DFT results

Task: estimate the HSE06@PBE result for monoclinic GeMgN4Sn2 (space group C2, #5) (shear strain of +4.5% between the [001] and [010] directions).
Answer: computed minimum direct band gap 1.524 eV

Q: What does HSE06 give for trigonal ordered AlSe0.5S0.5 (space group P3m1, #156) ((0001)-plane biaxial strain: +0.8%)?
A: The computed minimum direct band gap is 3.145 eV.

Task: estimate the PBE+D3(BJ) result for tetragonal BeBiLi (space group P4/nmm, #129).
Answer: computed minimum direct band gap 0.453 eV

Q: What does PBE0@PBE give for rhombohedral O3SnZn (space group R3c, #161)?
A: The computed minimum direct band gap is 3.468 eV.
As measured, it has a band gap of 3.4 eV.

Task: estimate the r²SCAN result for tetragonal AgBiO2 (space group P4mm, #99) (under an applied pressure of 1.5 GPa).
Answer: computed minimum direct band gap 0.653 eV

Q: What does PBEsol+D3(BJ) give for rhombohedral Br4Cs6O (space group R-3c, #167) ((0001)-plane biaxial strain: -0.8%)?
A: The computed minimum direct band gap is 1.838 eV.

Q: What does RPBE give for rhombohedral ordered MgSn0.5Ge0.5O3 (space group R3, #146)?
A: The computed minimum direct band gap is 3.142 eV.

Q: What does HSE06 give for cubic Na3S4Sb?
A: The computed minimum direct band gap is 3.132 eV.

Q: What does PBE+D3(BJ) give for antimonselite (Sb2Se3) ((100)-plane biaxial strain: +3%)?
A: The computed minimum direct band gap is 0.829 eV.
In experiments on unstrained Sb2Se3 (orthorhombic, Pnma), the smallest direct gap is 1.17 eV (298 K).

Q: What does GGA-PBEsol give for orthorhombic ordered Ga0.75Al0.25P (space group Amm2, #38) (under an applied pressure of 3 GPa)?
A: The computed minimum direct band gap is 1.429 eV.

Q: What does HSE06@PBE give for WMoSe4 (space group P-6m2) (-3.6% biaxial strain in the (0001) plane) (remark: doubtful: the step to a band edge, which was taken from another method's bands, may not hold here)?
A: The computed minimum direct band gap is 2.093 eV.
Experiment gives unstrained WMoSe4 (alloy, P63/mmc) a smallest direct gap of 1.6 eV (80 K, reflectance).

Task: estimate the HSE06@PBE result for Ta3NbO10 (space group Pm) (+4.5% biaxial strain in the (100) plane).
Answer: computed minimum direct band gap 3.835 eV

Q: What does GGA-PBE give for trigonal ordered Mg0.125Cd0.375Zn0.5O (space group P3m1, #156) (uniaxial strain ∥ [0001]: +1%) (remark: doubtful: the gap is so narrow that the bands may be crossed or inverted)?
A: The computed minimum direct band gap is 0.021 eV.

Task: estimate the GGA-PBEsol result for orthorhombic Ba2O9SrTi3 (space group Cmmm, #65) (under an applied pressure of 20 GPa).
Answer: computed minimum direct band gap 1.973 eV

Task: estimate the PBE0@PBE result for cubic La2O7Sn2 (space group Fd-3m, #227).
Answer: computed minimum direct band gap 5.145 eV
In the lab, it shows a band gap of 4.5 eV (pyrochlore).

Task: estimate the HSE06@PBE result for tetragonal AlGaS4Zn (space group I-4, #82).
Answer: computed minimum direct band gap 4.053 eV

Task: estimate the GW (G0W0@PBEsol) result for Al2CS (space group R3m).
Answer: computed minimum direct band gap 2.682 eV

Q: What does r²SCAN give for orthorhombic AlAsBiGa (space group I212121, #24) ((001)-plane biaxial strain: -1%)?
A: The computed minimum direct band gap is 0.399 eV.

Task: estimate the GGA-PBEsol result for monoclinic AlGaInN3 (space group Cc, #9).
Answer: computed minimum direct band gap 1.658 eV

Task: estimate the HSE06@PBE result for orthorhombic AlO3Y (space group Imma, #74) (under an applied pressure of 2 GPa).
Answer: computed minimum direct band gap 6.301 eV

Q: What does GGA-PBEsol give for GaAlO3 (space group R3m) (+1.6% biaxial strain in the (11-20) plane, other dimensions held)?
A: The computed minimum direct band gap is 2.725 eV.
As measured, GaAlO3 (alloy, R-3c) has a band gap of 6.45 eV (film, XPS energy-loss onset).

Q: What does PBE0@PBE give for monoclinic ordered In0.625Al0.375P0.875As0.125 (space group Cm, #8) ((001)-plane biaxial strain: +1.5%)?
A: The computed minimum direct band gap is 2.594 eV.

Task: estimate the HSE06 result for rhombohedral ordered Sc0.5Al0.5N (space group R3m, #160) ((10-10)-plane biaxial strain: +1.5%).
Answer: computed minimum direct band gap 4.417 eV

Q: What does HSE06 give for a 2D form of BiGeSbTe4 (biaxial strain ε_∥ = -1%)?
A: The computed minimum direct band gap is 0.878 eV.

Task: estimate the LDA result for rhombohedral AlN2P (space group R3m, #160).
Answer: computed minimum direct band gap 1.473 eV

Task: estimate the B3PW91 result for tetragonal ordered BaSe0.5S0.5 (space group P4/mmm, #123) ((001)-plane biaxial strain: +1.2%).
Answer: computed minimum direct band gap 3.370 eV

Task: estimate the GGA-PBEsol result for tetragonal Al2LaO6Y (space group I-42m, #121).
Answer: computed minimum direct band gap 3.618 eV

Task: estimate the GW (G0W0@PBEsol) result for tetragonal ordered AlP0.5As0.5 (space group P-4m2, #115).
Answer: computed minimum direct band gap 2.045 eV

Task: estimate the GGA-PBEsol result for Pb2ZrGeO6 (space group Amm2) (-3.6% biaxial strain in the (100) plane).
Answer: computed minimum direct band gap 1.899 eV

Task: estimate the HSE06@PBE result for monoclinic HfPtS4 (space group P2/m, #10) ((100)-plane biaxial strain: +0.8%).
Answer: computed minimum direct band gap 1.736 eV

Task: estimate the r2SCAN0 result for orthorhombic O4SiTi (space group Cmmm, #65) (uniaxial strain ∥ [100]: -2.25%).
Answer: computed minimum direct band gap 3.772 eV

Task: estimate the GGA-PBEsol result for a 2D form of HfPtSe3Te (biaxial strain ε_∥ = +1.6%) (remark: doubtful: the gap is so narrow that the bands may be crossed or inverted).
Answer: computed minimum direct band gap 0.288 eV